Simulation summary

Formula & Symmetry & Case & Theory & Result & experiment \\
\hline
L12 Ti$_{3}$Hg & - & - & r²SCAN+rVV10 & largest atomic moment 1.13 μB; magnetisation 0.67 T; size of the spin polarisation at Fermi level 67 %; lead of parallel spins over the best other order 24 meV per magnetic atom & - \\
tantalum oxytrifluoride & Imm2 & - & r²SCAN+rVV10 & lowest optical vibration -37 cm⁻¹; highest vibration at Γ, with the longitudinal shift 960 cm⁻¹ & - \\
ScHfNi$_{2}$H$_{6}$ (scandium hafnium nickel hydride) & Amm2 & - & PBEsol, quasi-harmonic to first order & mean linear thermal expansion from 300 to 1000 K by PBEsol 13.6 10⁻⁶/K; mean linear thermal expansion at 300 K by PBEsol 9.4 10⁻⁶/K; mean Grüneisen parameter at 300 K by PBEsol 1.47 & - \\
RbInGe (rubidium indium germanide) & P6$_{3}$/mmc & element: In & r²SCAN+rVV10 & field gradient Vzz at In 19.60 10²¹ V/m²; asymmetry η of the gradient at In 0.00; quadrupole coupling of ¹¹⁵In 365.83 MHz; frequency of ¹¹⁵In's highest NQR line 60.97 MHz & - \\
LaAl2Si2 & P-3m1 & - & DFT (PBEsol) & volume 21.2 Å³ per atom & - \\
AcGaO$_{3}$ (actinium gallium oxide) & Imma & - & HSE06 hybrid DFT & volume 12.2 Å³ per atom & - \\
Sc$_{3}$CdO (scandium cadmium oxide) & Pm-3m & - & r2SCAN meta-GGA & phonon-limited resistivity at 300 K along the best direction in r2SCAN 23.57 μΩ cm; ratio of the highest to the lowest resistivity by direction in r2SCAN 1; phonon-limited resistivity at 77 K by Ziman's formula 1.99 μΩ cm; rise of the phonon-limited resistivity with temperature at 300 K in r2SCAN 0.41 % per K; Drude lifetime of the electrons at 300 K in r2SCAN 24.7 fs; plasma energy in r2SCAN 2.90 eV & - \\
Ba$_{2}$ZnF$_{6}$ (barium zinc fluoride) & I4/mmm & - & r2SCAN meta-GGA & static dielectric constant 15.4 & - \\
half-Heusler lithium zinc arsenide & - & - & G0W0@r²SCAN & least direct gap by G0W0 from r2SCAN 1.72 eV; excess of the least direct gap over the band gap by G0W0 from r2SCAN 0.00 eV & band gap 1.51 eV (300 K, optical absorption edge) \\
WB$_{2}$O$_{6}$ & C2/c & - & r2SCAN meta-GGA & volume 12.4 Å³ per atom & - \\
LiBaP (lithium barium phosphide) & P6$_{3}$/mmc & - & HSE06 hybrid DFT & volume 25.4 Å³ per atom & - \\
Na$_{9}$Li$_{16}$Lu$_{6}$Ir$_{5}$ intermetallic & P4mm & - & r2SCAN meta-GGA & formation energy -0.28 eV per atom & - \\
K2NiTe4 & I4/m & - & HSE06 hybrid DFT & calculated least direct gap 1.22 eV & - \\
tin tungstate & P2$_{1}$/c & - & r²SCAN+rVV10 with independent particles and HSE06's gap, at 589 nm & birefringence at 589 nm, if that lies below the direct gap 0.089; refractive index at 589 nm, if that lies below the direct gap 2.29 & - \\
HgGeSe3 & C2221 & - & r²SCAN with spin-orbit coupling & spin splitting at the conduction edge in r2SCAN 0.000 meV; Rashba coefficient of the conduction edge in r2SCAN 0.03 eV Å; valley splitting of the valence edge in r2SCAN 0.000 meV & - \\
Ba15Be4O12Te7 & P-3m1 & - & r²SCAN with independent particles and HSE06's gap, where absorption reaches 1 per μm & photon energy at which absorption reaches 1 per μm 1.74 eV & - \\
hydrogen chloride phase III & - & - & time-dependent r²SCAN & main peak of electron energy loss by TDDFT 21.6 eV & - \\
Zr2P3S & P4mm & - & r2SCAN meta-GGA & density 5.01 g/cm³; energy above competing phases 37 meV/atom; cohesive energy 5.32 eV/atom; states at Fermi level 0.18 per eV per atom & - \\
Tl3Sb & Pm-3m & - & r2SCAN meta-GGA & magnetic moment 0.00 μB per atom & - \\
Cs$_{2}$Mo$_{3}$S$_{3}$ (cesium molybdenum sulfide) & P-6m2 & - & r²SCAN+rVV10 & spin polarisation of the current, negative for the minority spin 0.0 %; root-mean-square Fermi velocity 3.41 10⁵ m/s; lowest plasma frequency of any direction 0.68 eV; resistivity times mean free path 45.5 10⁻¹⁶ Ω m²; resistivity times mean free path, along the best axis 18.7 10⁻¹⁶ Ω m²; resistivity times mean free path, along the worst axis 161.2 10⁻¹⁶ Ω m² & - \\
AcPO$_{4}$ & P6$_{2}$22 & temperature: 300 & r2SCAN meta-GGA & lattice thermal conductivity in its best direction at 300 K by the Boltzmann equation in r2SCAN 5.44 W/(m K); lattice thermal conductivity in r2SCAN at 300 K in the worst direction 2.87 W/(m K); ratio of the lattice thermal conductivity in r2SCAN at 300 K in the best direction to that in the worst 1.9; mean lattice thermal conductivity with one isotope of each element at 300 K by the Boltzmann equation in r2SCAN 3.74 W/(m K); mean width of the phonons, as a share of their frequency, in r2SCAN at 300 K 1.8 %; share of the lattice thermal conductivity that is tunnelling between modes at 300 K by the Boltzmann equation in r2SCAN 5 % & - \\
ZrNSe & P-3m1 & - & r2SCAN meta-GGA & volume 17.2 Å³ per atom & - \\
HgPdS$_{2}$ (mercury palladium sulfide) & P2$_{1}$/c & - & r²SCAN+rVV10 & lowest optical vibration at Γ 46 cm⁻¹; highest vibration at Γ, with the longitudinal shift 367 cm⁻¹ & - \\
Na$_{2}$CuAu$_{3}$ intermetallic & R-3m & - & DFT (PBEsol) & logarithmic mean energy of the phonons that couple 9.7 meV; product of λ and the phonons' mean square energy 29 meV² & - \\